[r²SCAN, at 300 K] monoclinic HgP (space group C2/m): electron effective mass for density of states calculations = 0.51 m_0, hole DOS mass = 1.71 m_0
[r²SCAN+rVV10] trigonal Mg₂ZnAs₂ (space group P3m1): V/N = 19.7 A^3/atom
[PBEsol] cubic CsAlO₂ (space group Fd3̄m): V/N = 16.7 A^3/atom [measured: volume 16.60 Å³/atom (diffraction)]
[r2SCAN] ZnSn2O5 (space group Cmcm): energy of the self-trapped hole level above the valence band maximum = 0.98 eV, hole self-trapping energy = 0.374 eV
[HSE06 with spin-orbit coupling] AgIn3As2Te2 (space group P-4m2): calculated band gap = 0.25 eV
[an estimate of Ce³⁺'s light (r²SCAN+U ΔSCF and a learned potential's force constants, scaled to measurement)] Sr3La4O9 (space group Cc): estimated Ce³⁺ 5d→4f emission energy = 2.17 eV
[vdW-DF-cx] Bi2O2Se (space group I4/mmm): magnetic moment = 0.00 μ_B/atom
[LDA] monoclinic Pt₁₅AgB₁₆ (space group Cm): shear modulus G = 72 GPa, modulus of elasticity = 196 GPa
[r²SCAN+U] rhombohedral AlVO₃ (space group R3̄): enthalpy of formation = -2.93 eV per atom
[r²SCAN+U] trigonal ScGa₈V₇O₂₄ (space group P3̄m1) (remark: the magnetic order is undecided): maximum local moment m_max = 1.62 μ_B, volume magnetization μ0M = 0.39 T, ferromagnetic stabilization energy relative to the lowest competing magnetic order = 0.0 meV per magnetic atom
[HSE06] monoclinic Li₁₆Fe₈AlB₇O₃₂ (space group C2): magnetic moment = 0.00 μ_B/atom
[r2SCAN] tetragonal MnPt₅Ge (space group P4/mmm): enthalpy of formation = -0.48 eV per atom
[r2SCAN] tetragonal Y₂O₂Te (space group I4/mmm), (001) surface plane (remark: may be polar): γ_surf = 1.63 J/m²
[r²SCAN+rVV10] cubic ordered Mg₀.₂₅Cd₀.₇₅S (space group P4̄3m), (210) surface plane: γ_surf = 0.76 J/m²
[r²SCAN+rVV10] orthorhombic YIrSi (space group Pnma), (201) surface plane: workfunction = 3.65 eV
[r2SCAN] trigonal Sc₂Zr₃N₄ (space group P3̄m1), Mn in dilute solid solution: enthalpy of solution of Mn = 1.08 eV, enthalpy of solution of Mn at saturation = 1.25 eV, change in supercell volume due to one Mn atom = -5.8 Å³
[r2SCAN] Zr4TaAl3 (space group I4/mcm), (001) surface (remark: on (001), with the saddle 0.92 eV below the gas): r2SCAN H₂O(g) dissociative chemisorption barrier = 0.00 eV
[HSE06] Ga3SiCN3 (space group Pmn21): calculated band gap = 3.47 eV
[r2SCAN] tetragonal Ag₄AuZn₄ (space group I4/mmm): V/N = 15.8 A^3/atom
[r2SCAN] Rh2Al (space group Pnma): V/N = 13.6 A^3/atom
[r²SCAN+rVV10] rhombohedral GaSnTe (space group R3̄m): shear modulus G = 16 GPa, modulus of elasticity = 41 GPa
[r²SCAN+U+rVV10] ZrMoO4 (space group I41/amd): magnetic moment = 0.33 μ_B/atom
[r²SCAN+rVV10] wurtzite-stannite Cu₂MgSiS₄: ρ = 3.46 g/cm³, signed distance to the hull of all other phases (positive above) = 9 meV/atom, atomization energy per atom = 4.25 eV per atom [measured: density 3.392 g/cm³ (orthorhombic, from X-ray cell)]
[LDA] tetragonal ZrTaN (space group P4/nmm), compare: mixture: V_LDA = 13.87 A^3/atom, formation energy in the local density approximation = -1.393 eV per atom
[r2SCAN] orthorhombic KZnInSe₃ (space group Cmcm): V/N = 26.7 A^3/atom
[r2SCAN] monoclinic Ho₄Ni₄Ga₁₆H (space group Cm), spin polarization neglected: ρ = 8.31 g/cm³, density of states at the Fermi energy = 0.232 per eV per atom
[r²SCAN, of the electrons alone, at long wavelengths] monoclinic Y₂O₂(O₂) (space group C2/m): refractive index anisotropy (Δn) = 0.144, refractive index n = 1.970
[r2SCAN] orthorhombic BaIn (space group Cmcm): average formation energy E_f for a vacancy set = 0.87 eV
[r²SCAN+rVV10] tetragonal MgGa₂GeN₄ (space group I4̄2m), (110) surface plane: E_vac − E_CBM (semilocal DFT) = 3.44 eV, semilocal ionisation potential IP = E_vac − EV = 6.06 eV
[r2SCAN] hexagonal Ca₅Sb₃ (space group P6₃/mcm): ρ = 3.79 g/cm³, signed distance to the hull of all other phases (positive above) = 12 meV/atom, atomization energy per atom = 3.44 eV per atom, density of states at the Fermi energy = 0.10 per eV per atom
[r²SCANh] rhombohedral ordered Zr₀.₀₆₂₅Ti₀.₉₃₇₅S₂ (space group R3̄m): calculated band gap = 0.32 eV
[r2SCAN] monoclinic Ti₅VC₃ (space group C2/m): V/N = 12.8 A^3/atom